Simulation summary

HISS gives ZnHg5Se4Te2 (space group P3m1) an average volume per atom of 30 Å^3/atom.
LDA predicts that B2 RuV (+3% uniaxial strain along [111]) has an average volume per atom of 13 Å^3/atom. As measured, unstrained RuV (Pm-3m) has a volume of 13.50 Å³/atom (diffraction).
HSEsol gives ordered Cd0.75Zn0.25O (space group No. 215) an average volume per atom of 15 Å^3/atom.
SG4 predicts that InZnPtBa (space group No. 8) has an average volume per atom of 26 Å^3/atom.
LAK gives Al2B3N5 (space group No. 160) (at 10 GPa) an average volume per atom of 8 Å^3/atom.
PBEsol predicts that Nb2PtAl3 (space group P3m1) has an average volume per atom of 16 Å^3/atom.
vdW-DF-C09 gives ordered MgS0.5Te0.5 (space group No. 122) (at 2 GPa) an average volume per atom of 27 Å^3/atom.
MACE-MPA-0 (machine-learned potential) gives Nb2NaCsO6 (space group No. 6) an average volume per atom of 16 Å^3/atom.
MACE-MPA-0+D3(BJ) (machine-learned potential) predicts that AgAlSe2 (space group P-4m2) (+2.4% biaxial strain in the (001) plane) has an average volume per atom of 25 Å^3/atom. When unstrained AgAlSe2 (I-42d) is measured, the volume is 23.83 Å³/atom (diffraction).
PBEsol predicts that VTaSc6O2 (space group No. 225) has an average volume per atom of 17 Å^3/atom.
PET-MAD-S 1.6 (machine-learned potential) gives SnHfO4 (space group No. 141) an average volume per atom of 13 Å^3/atom.
HISS gives In5P2AsSb2 (space group No. 160) an average volume per atom of 29 Å^3/atom.